## TlYS2 (R-3m)
r2SCAN+rVV10 results
theoretical electronic band gap: 1.7 eV

## GePt₂ (Pnma), (001) surface
r2SCAN results
vacuum work function: 5.0 eV

## CCl₂LiLu₂ (P3̄m1)
r2SCAN results
cell volume per atom: 17 A^3/atom

## Al₄CN₂O (Pm)
HSE06 results
theoretical smallest direct band-gap energy Eg,dir: 2.52 eV
mass density: 3.17 g/cm^3
energy above the convex hull of competing phases: 98 meV atom⁻¹

## Be₇Se₂Te₅ (P2₁)
r2SCAN results
ε_elec from r2SCAN: 6.58

## 1H-CaAlSi (P-6m2), (10-11) surface
PBE results
γ_surf: 0.8 J/m^2

## solid solution of 15 mol% AlP in InP, Mg-doped at a level of 10^18.3 cm⁻³, grown under hydrogen (10^−1 bar, 720 °C, anion share 0.75) and thermally annealed at 550 °C
HSE (33% exact exchange) defect energies in mass action results
remark: in holes, at the solubility limit
log10 of the maximum achievable doping in cm⁻³: 17.38

## GaSb containing 10^19.6 Zn atoms/cm³, grown at 400 °C and anion richness 0 (0 = anion-poor, 1 = anion-rich)
VASP (PBEsol with hybrid band edges) results
log₁₀(p/cm⁻³): 19.60
base-10 logarithm of the compensating charge per cubic centimeter: 15.19
log₁₀ of the solubility C_sol in cm⁻³: 19.64
μ − μ_sat: -0.0140 eV

## solid solution of 2 mol% GaN in AlN, Mg-doped at a level of 10^15.5 cm⁻³, grown under hydrogen (10^0 bar, 1275 °C, anion share 1) and thermally annealed at 1275 °C
VASP (PBEsol with hybrid band edges) results
remark: hydrogen from H2 or its compound with the anion, whichever gives it the lower chemical potential
acceptor level EA: 1.20 eV

## Sn in Cu at 425 °C and +0.7 GPa
PBEsol results
remark: positive pressure is hydrostatic tension
solute-vacancy binding energy Eb: 0.362 eV
exchange barrier Eex: 0.412 eV

## S₆Sn₃Zr (Pm)
r2SCAN+rVV10 results
cell volume per atom: 25 A^3/atom

## Ag on Pd(100), at 355 K and 15 ML/s
VASP (PBE) results
activation energy for step descent: 0.469 eV
base-10 logarithm of the areal density of islands in cm⁻²: 12.76
uncoated seed fraction at a nominal thickness of 1 ML: 17.0 %
atoms exchanged into the seed: 0.0 %

## TaS2 (P63mc)
rev-vdW-DF2 results
heat of formation: -1.1 eV/atom
expt.: TaS2 (P63/mmc): formation enthalpy = -354 kJ/mol, or -1.223 eV/atom (powder, Kubaschewski's thermochemical tables)

## AlB₄Ta (P6/mmm)
r2SCAN results
cell volume per atom: 9 A^3/atom

## AuLi₂Sn (F4̄3m), (210) surface
PBE results
γ_surf: 0.8 J/m^2

## BaTaSe3 (P63/mmc)
PBE results
magnetic moment per atom: 0.0 μ_B/atom